{"compound": "Cr47HfC48", "space_group": "P-62m", "method": "r²SCAN", "magnetic moment [μB per atom]": 0.0}
{"compound": "Ga2Li2GeS6", "space_group": "Fdd2", "observed": "band gap = 3.65 eV", "method": "DD-r2SCANH with spin-orbit coupling", "calculated band gap [eV]": 4.4}
{"compound": "Tb2FeCo3", "space_group": "R-3m", "system": "(01-15) surface", "method": "r²SCAN", "work function [eV]": 3.3}
{"compound": "Mo7Cr8FeF48", "space_group": "R-3", "method": "r2SCAN+U", "density [g/cm³]": 4.18, "energy above competing phases [meV/atom]": 2}
{"compound": "BiK3Se3", "space_group": "P213", "observed": "volume = 32.79 Å³/atom (100 K, diffraction)", "method": "r2SCAN+rVV10", "volume [Å³ per atom]": 32}
{"compound": "Ga2BaAs2", "space_group": "P21/c", "method": "DD-RSH-CAM with spin-orbit coupling", "calculated excess of the least direct gap over the band gap by DD-RSH-CAM [eV]": 0.08}
{"compound": "Na12Cd7In", "space_group": "Cm", "method": "r2SCAN+rVV10", "volume [Å³ per atom]": 28}
{"compound": "GaNaGeS4", "space_group": "I-4", "method": "r2SCAN+rVV10", "magnetic moment [μB per atom]": 0.0}
{"compound": "orthorhombic inverse perovskite Sr3SiO(100)", "method": "r²SCAN", "adsorption energy of whole CH4 in r2SCAN [eV]": -0.11}
{"compound": "Bi2Ni2Pr(104)", "space_group": "P4/nmm", "system": "no spin", "method": "r²SCAN", "surface energy [J/m²]": 0.8}
{"compound": "Sr2PO3N", "space_group": "Pnma", "method": "an optimally tuned hybrid (PBE-based)", "tuned share of exact exchange at short range [%]": 28.3, "spread of the Wannier function that it's tuned on [Å²]": 2.14}
{"compound": "ThGe", "space_group": "Fm-3m", "observed": "volume = 27.45 Å³/atom (diffraction)", "method": "r²SCAN", "volume [Å³ per atom]": 28}
{"compound": "Bi2GeTe4", "space_group": "R-3m", "observed": "density = 7.54 g/cm³ (hexagonal)", "method": "vdW-DF-cx", "density [g/cm³]": 7.50, "energy above competing phases [meV/atom]": 4}
{"compound": "NiV3Zr2", "space_group": "P63/mmc", "method": "r²SCAN", "bulk modulus [GPa]": 136}
{"compound": "Mn8Sr16O29", "space_group": "P1", "method": "r2SCAN+U", "shear modulus [GPa]": 68, "Young's modulus [GPa]": 171}
{"compound": "NiZr2Sc(010)", "space_group": "Cmcm", "method": "RPBE", "remark": "on (010), next to Sc and Zr", "barrier to splitting adsorbed N2 in RPBE [eV]": 0.77, "energy of N2's fragments side by side in RPBE [eV]": -4.07}
{"compound": "Ir8Ni7La16PbO48", "space_group": "P-1", "method": "r2SCAN+U", "bulk modulus [GPa]": 169}
{"compound": "Ti4Zn3Al", "space_group": "Pmmm", "method": "r²SCAN", "volume [Å³ per atom]": 16}
{"compound": "Mg8B56C", "space_group": "Pmm2", "system": "no spin", "method": "r²SCAN", "formation energy [eV per atom]": -0.1}
{"compound": "SnZnCu2Te2Se2", "space_group": "C2", "method": "r²SCAN", "density [g/cm³]": 5.82, "energy above competing phases [meV/atom]": 41, "cohesive energy [eV/atom]": 3.12}
{"compound": "Hf2Ge", "space_group": "I4/mcm", "method": "GGA-PBEsol", "shear modulus [GPa]": 99, "Young's modulus [GPa]": 241}
{"compound": "Mo15NbCa8O32", "space_group": "C2/m", "method": "r2SCAN+U", "volume [Å³ per atom]": 14}
{"compound": "GaPd2Y(101)", "space_group": "Pnma", "method": "r²SCAN", "adsorption energy of whole H2S in r2SCAN [eV]": -0.88}
{"compound": "CaFe2O4-type Ho2BaO4", "method": "r²SCAN", "bulk modulus [GPa]": 130}
{"compound": "Ba4Bi2O", "space_group": "I4/mmm", "method": "r2SCAN+rVV10", "elongation of the equilibrium shape": 1, "flatness of the equilibrium shape": 1.36, "share of the equilibrium shape on its main form of face [%]": 34, "mean surface energy of the equilibrium shape [J/m²]": 0.541, "formation energy of a 5 nm particle [eV per atom]": -1.561, "sphericity of the equilibrium shape": 0.91}
{"compound": "HfCaN2", "space_group": "R-3m", "system": "no spin", "method": "r²SCAN", "volume [Å³ per atom]": 13}
{"compound": "SnPb15Te16(210)", "space_group": "Im-3m", "method": "r²SCAN", "surface energy [J/m²]": 0.3}
{"compound": "PdAsSe", "space_group": "P213", "observed": "PdAsSe (kalungaite, Pa-3): density = 7.59 g/cm³ (calculated from X-ray cell, natural mineral)", "method": "r²SCAN", "density [g/cm³]": 7.46, "energy above competing phases [meV/atom]": -48, "cohesive energy [eV/atom]": 3.55, "states at Fermi level [per eV per atom]": 0.52}
{"compound": "Rh2Sc3Y2", "space_group": "C2/c", "method": "r²SCAN", "bulk modulus [GPa]": 76}
{"compound": "Gd2B4O9", "space_group": "P-1", "method": "a learned potential, on slabs that it relaxed and DFT didn't", "mean surface energy of the equilibrium shape, from slabs that a learned potential relaxed and DFT didn't [J/m²]": 1.09, "share of the equilibrium shape on its main form of face, from slabs that a learned potential relaxed and DFT didn't [%]": 21, "flatness of the equilibrium shape, from slabs that a learned potential relaxed and DFT didn't": 1.196, "elongation of the equilibrium shape, from slabs that a learned potential relaxed and DFT didn't": 1.13, "sphericity of the equilibrium shape, from slabs that a learned potential relaxed and DFT didn't": 0.91}
{"compound": "HgS2O7(10-1)", "space_group": "P21/c", "method": "r²SCAN", "surface energy [J/m²]": 0.3}
{"compound": "Y7Pt3", "space_group": "P63mc", "system": "(0001) surface", "method": "r²SCAN", "surface energy [J/m²]": 1.1}